| Formula | Symmetry | Case | Theory | Computed band gap [eV] | experimental value |
|---|---|---|---|---|---|
| ScMo2AlIn3 | Cmmm, no. 65 | Cmmm order with 50% unlike pairs | hybrid DFT (HSE06) | 0.00 | - |
| VZnHgGa | Pmmm, no. 47 | - | PBEsol+DMFT | 0.00 | - |
| Na2MnSnS4 | I-4, no. 82 | on the lattice of Na2MnSnSe4 | hybrid DFT (HSE06) | 2.61 | unstrained NaSn0.5Mn0.5S2 (alloy, trigonal, R-3m): band gap 0.7 eV |
| Ru4CoIr7 | C2, no. 5 | -3.6% uniaxial strain along [010], other dimensions held | hybrid DFT (HSE06) | 0.00 | - |
| BaRuGa6 | P4/mmm, no. 123 | - | DFT-PBEsol | 0.00 | - |
| Sn4PbSe5 | I4/m | +2.4% uniaxial strain along [100] | TPSS | 0.00 | - |
| Zn3Hg2S4Se | I-4m2 | - | hybrid DFT (HSE06) | 1.28 | - |
| zinc aluminate spinel | Fd-3m, no. 227 | +1% uniaxial strain along [110], other dimensions held | DD-r2SCANH | 7.37 | - |
| InSnSb | R3m, no. 160 | - | hybrid DFT (HSE06) | 0.00 | - |
| orthorhombic perovskite cadmium metatitanate | Pnma, no. 62 | -0.8% uniaxial strain along [001] | M08-SO | 7.08 | unstrained CdTiO3 (Pnma): band gap 2.8 eV (powder, diffuse reflectance) |
| Ba5Sb2OSe | P4/mmm, no. 123 | - | RS-DDH | 1.10 | - |
| SnGe2SiO8 | Cmmm, no. 65 | +1.6% uniaxial strain along [010], other dimensions held | HSE06@PBE | 3.62 | - |